Computed values

According to RPBE, ST12 elemental silicon has a cell volume per atom of 18.8 Å^3/atom. When Si (Fd-3m) is measured, the volume is 20.02 Å³/atom (298 K, diffraction). At the DFT-PBEsol level, MoNbSi₆Ta (space group P222₁) (P2221-type order, 100% pairs of dissimilar atoms) shows an electronic DOS in a window of about ±0.4 eV centered on the Fermi energy of 0.320 states/eV per atom and an energy relative to the P2 ordering of 0.619 meV per atom. At the revPBE level, CuO₂Zn (space group P3m1) shows an electronic DOS in a window of about ±0.2 eV centered on the Fermi energy of 0.634 states/eV per atom and an average electron speed at the Fermi level of 2.255 10⁵ m/s. At the DFT (LDA) level, Si₂TaV (space group Pmmm) (at p = 5 GPa) shows an electronic DOS in a window of about ±0.2 eV centered on the Fermi energy of 0.581 states/eV per atom. At the RPBE level, a sheet of WTe2 shows a VBM depth below vacuum of 4.59 eV. At the rev-vdW-DF2 level, CuO₄Sn₃ (space group P4mm) (at p = 3 GPa) shows a calculated bandgap of 0.00 eV. At the DFT-PBEsol level, cerium monoantimonide (CeSb) (space group Fm-3m) (-1% equibiaxial strain in (001)) shows an average electron speed at the Fermi level of 0.763 10⁵ m/s, a largest single-site spin moment (m_max) of 0.658 μB, an energy relative to the unstrained structure of 3.548 meV per atom and a mean in-plane normal stress in the tension-positive convention of -1.815 GPa. Experiment gives unstrained CeSb (NaCl structure, Fm-3m) an ordered moment of 2.06 μB (for Ce). At the B3LYP level, ordered ZnS₀.₆Se₀.₄ (space group Cm) shows a calculated direct band gap of 3.025 eV. According to DFT-PBEsol, RuV2WO10 (space group Pmn21) has an electronic DOS in a window of about ±0.4 eV centered on the Fermi energy of 0.269 states/eV per atom. At the DFT-PBEsol level, ordered Hf₀.₅Zr₀.₅O₂ (space group P-4m2) (at p = 16 GPa) shows a calculated bandgap of 4.11 eV. At the DFT-r2SCAN level, CdHgS₄Zn₂ (space group Cm) shows a d_min(Hg–first shell) of 2.515 Å and a longest Hg bond length in the first coordination shell of 2.545 Å. At the GW (G₀W₀@PBE) level, anatase TiO2 (space group I41/amd) (+4.5% shear strain between [100] and [001]) shows a calculated bandgap of 3.59 eV. Experiment gives unstrained TiO2 (anatase, I41/amd) a band gap of 3.2 eV (bulk). At the DFT-PBE level, Cd₄Co₃ (space group C2/m) shows a total magnetic moment per atom of 0.54 Bohr magnetons per atom. According to DFT-PBEsol, an isolated sheet of HfS₂Se₆Ti₃ (keeping the HfSn₃Se₆S₂ lattice) has a mean nearest-neighbour distance of 2.549 Å, a thickness t measured between outermost atomic centres of 2.955 Å and an average Ti-site bond length (6 nearest neighbors) of 2.569 Å. At the DFT-PBE level, ordered Si₀.₅Ge₀.₅ (space group Amm2) shows a cell volume per atom of 22.1 Å^3/atom. At the DFT-PBEsol level, ordered Sn₀.₅Si₀.₅O₂ (space group I4₁md) shows a ρ_calc of 5.811 g/cc, a mean nearest-neighbour distance of 1.813 Å, an a of 6.381 Å, a c lattice constant of 5.917 Å and an average Sn-site bond length (6 nearest neighbors) of 2.034 Å. At the DFT-r2SCAN level, C₂NbSi (space group P6₃mc) shows a cell volume per atom of 12.3 Å^3/atom. At the DFT-PBE level, α-quartz silicon(IV) oxide (+2% equibiaxial strain in (0001)) shows an energy relative to the unstrained structure of 2.631 meV per atom and a mean in-plane normal stress in the tension-positive convention of 1.566 GPa. According to PBE+D3(BJ), PbBi2Nb2O9 (space group I4/mmm) has a CBM effective mass of 0.44 m0. At the DFT-PBEsol level, AsKPb (space group P6₃/mmc) shows a cell volume per atom of 33.9 Å^3/atom. According to PET-OMat-S (machine-learned potential), Ag₃AsCa₃P₂ (space group P-6) has an E_form of -0.76 eV/atom. According to rev-vdW-DF2, CuO (space group Cmce) (-2.4% biaxial strain in the (001) plane) has a cell volume per atom of 10.1 Å^3/atom. Experimentally, unstrained CuO (C2/c) has a volume of 10.11 Å³/atom (diffraction). According to DFT-r2SCAN, O₃Sn₂Zn (space group Cmm2) has an E_form of -1.32 eV/atom. According to DFT-r2SCAN, SiPdGe (space group P31m) has an electronic DOS in a window of about ±0.2 eV centered on the Fermi energy of 0.373 states/eV per atom.